Calculated properties

Q: What does LDA give for NbPdSe6Ta in #8 (+1.5% isotropic strain within the (001) plane)?
A: The density of electronic states g(E) within roughly 0.2 eV on either side of the Fermi level is 0.166 states/eV per atom.

Measurements on O5TaV (Pnma) find a volume of 16.19 Å³/atom (diffraction).
Task: estimate the GGA-PBEsol result for O5TaV in #6.
Answer: volume 12.3 A^3/atom

Q: What does LDA give for AlIn2Sb3 in #119?
A: The volume is 32.1 A^3/atom.

Task: estimate the MACE-MPA-0 (machine-learned potential) result for ordered In0.5Ga0.5As in #115 (using the InGaSb2 cell parameters).
Answer: modulus of rigidity (Hill average) 22.07 GPa, Hill Young's modulus EH 49.12 GPa, elastic stiffness c11 54.75 GPa, elastic stiffness c12 -0.85 GPa, elastic stiffness c13 10.24 GPa and elastic stiffness c33 41.45 GPa

Task: estimate the HSE06@PBE result for HfO8SiSn2 in #65 (-1.5% isotropic strain within the (001) plane).
Answer: calculated electronic band gap 4.27 eV

Q: What does PBE+D3(BJ) give for ordered W0.25Mo0.75Se0.25Te1.75 in #6 (-0.5% [100] uniaxial strain)?
A: The volume is 23.8 A^3/atom.

Task: estimate the PET-OMat-S (machine-learned potential) result for Au6CTe in P-6m2.
Answer: lowest zone-centre optic mode frequency (negative when imaginary) -295.0 cm⁻¹

Task: estimate the MACE-MPA-0 (machine-learned potential) result for O12SnTi4Zn3 in #204.
Answer: E_f -2.44 eV per atom

Task: estimate the rigid-ion Morse (force field) result for Mg5O7Zn2 in #12.
Answer: bulk modulus 174 GPa

Q: What does MACE-MPA-0 (machine-learned potential) give for AuGaSeTe in #123?
A: The elastic stiffness c44 is 18.58 GPa, the Poisson's ratio (Voigt–Reuss–Hill average) is 0.326, the polycrystalline P-wave velocity is 3.455 km/s, the transverse acoustic velocity vT in polycrystalline form is 1.755 km/s and the Debye temperature derived from elastic moduli is 205.3 K.

Q: What does revTPSS give for Hg2SeTe in P-4m2?
A: The volume is 32.8 A^3/atom.

Task: estimate the LDA result for BaCaO4Ru in #107.
Answer: DOS at EF 0.561 states/eV per atom and maximum local spin moment 0.000 Bohr magnetons

Q: What does PET-OMat-S (machine-learned potential) give for CGe2SnTa2 in #119 (remark: without LO-TO splitting)?
A: The highest Γ-point phonon frequency is 643 cm⁻¹.

Q: What does optB88-vdW give for BiCuOS in #129?
A: The volume is 16.6 A^3/atom.

Q: What does GGA-PBE give for a 2D sheet of ordered Hf0.5Zr0.5NBr (uniaxially strained in-plane by +3%, normal to a shortest lattice vector)?
A: The electron affinity (EA) is 4.34 eV.

Task: estimate the HSEsol result for KTi2TaO6 in P4mm (remark: not the ground state).
Answer: magnetization M 0.20 μB/atom

Q: What does BLYP give for MoN2Ta in #164 (-0.8% isotropic strain within the (10-10) plane)?
A: The density of electronic states g(E) within roughly 0.2 eV on either side of the Fermi level is 0.428 states/eV per atom, the mean carrier speed at the Fermi energy is 5.677 10⁵ m/s, the strain energy is 2.861 meV per atom and the average in-plane stress (tensile positive) is -5.069 GPa.

Task: estimate the r²SCAN result for V2Cl in C222.
Answer: volume 15.0 A^3/atom

Task: estimate the MACE-MPA-0 (machine-learned potential) result for PbSi4C3Ge2 in I-4m2 (remark: doubtful: it relaxed to a cell whose proportions differ from the given one's by over 8%).
Answer: lowest zone-centre optic mode frequency (negative when imaginary) 55.06 cm⁻¹

Q: What does GGA-PBEsol give for ZrHfC2 in P4/mmm?
A: The E_f is -0.97 eV per atom.

Task: estimate the GGA-PBE result for CdGdHg in #194.
Answer: volume 25.1 A^3/atom

Q: What does rVV10 give for TeV in #63?
A: The magnetization M is 0.00 μB/atom.

Task: estimate the GGA-PBEsol result for Br3Cl3Rb2Te in #160 (remark: doubtful).
Answer: electron effective mass 0.45 mₑ

Q: What does PBE+D3(BJ) give for O2SnZn in #99 (remark: doubtful)?
A: The electron effective mass is 0.32 mₑ.

Task: estimate the Vashishta (force field) result for 27R-CSi in #160 (+1% isotropic strain within the (0001) plane).
Answer: strain energy 2.852 meV per atom and average in-plane stress (tensile positive) 4.339 GPa

Q: What does PET-OMat-S (machine-learned potential) give for CoNi4Cu5 in P-6m2 (+1.5% biaxial strain in the (0001) plane)?
A: The strain energy is 5.466 meV per atom and the average in-plane stress (tensile positive) is 4.940 GPa.

Q: What does LDA give for rutile O2Pt in #136?
A: The density of electronic states g(E) within roughly 0.2 eV on either side of the Fermi level is 0.509 states/eV per atom.

Task: estimate the MACE-MPA-0+D3(BJ) (machine-learned potential) result for PbSiN2 in P3m1 (remark: without LO-TO splitting).
Answer: highest Γ-point phonon frequency 829 cm⁻¹

When unstrained BN (hexagonal, P63/mmc) is measured, a = 2.51, c = 6.69 Å (293 K) and the density is 2.2 g/cm³.
Q: What does rVV10 give for h-BN in #194 (-0.75% [1-100] uniaxial strain)?
A: The a is 2.506 angstrom, the c lattice constant is 6.652 angstrom, the density ρ is 2.268 g/cc, the mean NN distance is 1.446 angstrom, the min. B–1NN distance is 1.446 angstrom and the d_max from B to its first coordination shell is 1.452 angstrom.

Task: estimate the GLLB-SC result for TlGeI3 in R3m (+0.8% uniaxial strain along [0001]).
Answer: calculated lowest direct band-gap energy E_dir 1.633 eV

Task: estimate the GGA-PBEsol result for ordered Ge0.625Si0.375 in #156 (+2.4% (0001) biaxial strain, out-of-plane dimension fixed).
Answer: strain energy 14.88 meV per atom and average in-plane stress (tensile positive) 4.275 GPa

Task: estimate the PBE+U result for CoEu2Y in #62.
Answer: maximum local spin moment 6.800 Bohr magnetons